crystal & space group & system & functional & remark & result & measured \\
\hline
GeSnO$_{4}$ & Cmmm, No. 65 & - & WC & - & theoretical band gap 0.9 eV & - \\
Al3GaO6 & R-3 & R-3 order with 29% unlike pairs & PET-MAD-S 1.6 (machine-learned potential) & - & volume 9 Å³/atom & - \\
AlGaInN$_{3}$ & Cm, No. 8 & - & PET-OMAD-S (machine-learned potential) & - & bulk modulus 165 GPa & - \\
Cu$_{2}$NbTi & Pmm2, No. 25 & same cell size and shape as TiVCu$_{2}$ & DFT (LDA) & - & density of states within about 0.2 eV of the Fermi level 0.661 states/eV per atom; mean Fermi velocity 4.266 10⁵ m/s & - \\
β-tritin tetranitride & - & -3% (0001) biaxial strain & DFT-r2SCAN & - & theoretical band gap 0.8 eV & unstrained Sn3N4 (γ, spinel, Fd-3m): band gap 1.6 eV (direct, approximate) \\
LiZn$_{4}$PBi$_{2}$ & P4/mmm, No. 123 & - & DFT-PBEsol & - & volume 26 Å³/atom & - \\
Pb2ZrTiO6 & Pmm2 & started as Pmm2 & DFT-PBE & - & static permittivity 143 & PbZr0.5Ti0.5O3 (alloy): static permittivity 1800 \\
W$_{2}$NbTa & C2/c, No. 15 & - & PET-OMAD-S (machine-learned potential) & - & energy of formation 0.0 eV/atom & - \\
bcc gold & - & - & DFT-PBE & - & lattice constant a 3.316 Å; density 17.95 g/cm³; mean distance to the nearest neighbour 2.871 Å & Au (fc cubic, Fm-3m): density 19.3 g/cm³ (293 K) \\
Zn$_{3}$Mg$_{2}$O$_{5}$ & Imm2, No. 44 & -0.75% (001) biaxial strain & DFT (LDA) & - & energy relative to the unstrained cell 0.355 meV/atom; mean in-plane stress, positive in tension -0.656 GPa & - \\
Al$_{4}$SiO$_{8}$ & C2/m, No. 12 & at 1.5 GPa & DFT-PBEsol & - & mean electron mass 0.40 m_e & - \\
CuPt-type GaInP$_{2}$ & - & +1% (0001) biaxial strain & GFN1-xTB (tight binding) & - & lowest optical phonon at the zone centre (negative if imaginary) 54.79 cm⁻¹ & - \\
AlGa$_{3}$P$_{4}$ & P3m1, No. 156 & - & DFT-PBEsol & - & mean electron mass 0.29 m_e & - \\
MnVP & P4/nmm, No. 129 & +1% (110) biaxial strain & DFT-PBE & - & net moment 0.4 μB/atom & - \\
AlGa$_{7}$N$_{8}$ & P3m1, No. 156 & -1% (0001) biaxial strain & GFN1-xTB (tight binding) & - & volume 13 Å³/atom & - \\
ReMoS$_{3}$Te & P3m1, No. 156 & -0.5% (0001) biaxial strain & PBE+D3(BJ) & - & strain normal to the (0001) plane 0.285 % & - \\
GeSi$_{4}$C$_{5}$ & Cm, No. 8 & - & GFN1-xTB (tight binding) & - & volume 11 Å³/atom & - \\
Cd$_{4}$PbS$_{4}$Se & I-4m2, No. 119 & (100)-plane biaxial strain: +3%, cell clamped out of plane & DFT (LDA) & - & mean in-plane stress, positive in tension 3.539 GPa & - \\
Mg3SSeTe & Imm2 & - & MACE-MPA-0 (machine-learned potential) & without LO-TO splitting & top optical phonon 313 cm-1 & - \\
NiPtCoAl & Pmmm, No. 47 & uniaxial strain ∥ [001]: +2%, transverse dimensions constant & EAM (force field) & - & energy relative to the unstrained cell 2.945 meV/atom; uniaxial stress, positive in tension 3.618 GPa & - \\
In$_{4}$P$_{2}$AsSb & P-4m2, No. 115 & at 6 GPa & DFT-PBEsol & - & change in volume -8.411 % & - \\
RhZn & Pm-3m, No. 221 & - & DFT-PBEsol & - & density 10.56 g/cm³; mean distance to the nearest neighbour 2.581 Å; lattice constant a 2.980 Å; mean distance from the Zn site to its 8 nearest neighbours 2.581 Å & a = 3.009 Å (X-ray diffraction) \\
α-quartz SiO2 & P3121 & -0.5% biaxial strain in the (0001) plane & non-SCC DFTB (tight binding) & without LO-TO splitting & top optical phonon 1176 cm-1 & unstrained SiO2 (P3221): highest zone-centre phonon 1157 cm⁻¹ (1.5 K, infrared reflectivity fit) \\
K3TaO8 & I-42m & +1.6% biaxial strain in the (001) plane & PBE0@PBE & - & theoretical band gap 6.3 eV & - \\
RuNiSi4 & R-3m & - & DFT-PBE & - & energy of formation -0.3 eV/atom & - \\
Cs2AuBiI6 & P4/mmm & - & DFT-PBEsol & - & volume 43 Å³/atom & - \\
AlIn$_{2}$PSb$_{2}$ & I-4m2, No. 119 & - & SCAN & - & hole mass (harmonic mean over directions) 0.100 m_e & - \\
BaK$_{3}$Se$_{2}$Cl & P4/mmm, No. 123 & - & DFT (LDA) & - & mean electron mass 0.33 m_e & - \\
SnNbPb$_{2}$O$_{6}$ & I4mm, No. 107 & - & SevenNet-0 (machine-learned potential) & doubtful: it relaxed to a cell whose proportions differ from the given one's by over 8% & energy of formation -1.7 eV/atom & - \\
NiFeMn$_{2}$ & P4mm, No. 99 & uniaxially strained by +4.5% along [100] & MEAM (force field) & - & volume 12 Å³/atom & - \\
Zr$_{2}$CN & R-3m, No. 166 & - & DFT-r2SCAN & - & density of states within about 0.2 eV of the Fermi level 0.240 states/eV per atom; mean Fermi velocity 8.524 10⁵ m/s & - \\
Ti$_{2}$SrCaO$_{6}$ & Amm2, No. 38 & -2% (001) biaxial strain & r2SCAN+D3(BJ)-ATM & - & mean electron mass 0.64 m_e & - \\